In experiments on PtTiGe (F-43m), a = 5.935 Å (powder, diffraction). When LT-PtTiGe is calculated with LDA, the lattice constant a is 5.872 Å, the density is 10.35 g/cm³, the mean distance to the nearest neighbour is 2.543 Å and the shortest distance between two atoms is 2.543 Å. We ran GGA-PBE on a neutral missing tellurium atom in a sheet of Sc2Se2Te (periodic cell with 35 atoms) (remark: doubtful) and found that its work function is 5.0 eV. When phosphorus substituting for selenium in ordered CdS0.5Se0.5 in R3m (on 1 of 7 sublattice sites) is calculated with PET-OMat-S (machine-learned potential), the substitution energy is 1.8 eV. When a neutral missing niobium atom (site 1 of 2) in ordered Hf0.5Ti0.5NbSi2 in R3m (periodic cell with 32 atoms) is calculated with vdW-DF-cx, the density of states within about 0.4 eV of the Fermi level is 0.521 states/eV per atom. When the (11-20) surface of GaAlNAs in P3m1 (3.6 Å film) is calculated with r²SCAN, the electron affinity is 3.1 eV. We ran WC on ordered Cs0.5K0.5 in Pm-3m and found that its calculated band gap is 0.0 eV. Measurements on InSe (R3m) find a band gap of 1.32 eV (rhombohedral, indirect). When gamma-InSe in R3m is calculated with GGA-PBE, the calculated band gap is 0.3 eV. Measurements on Si (Ia-3) find a volume of 18.26 Å³/atom (diffraction). When Si in Ia-3 is calculated with Tersoff (force field), the volume is 18 Å³ per atom.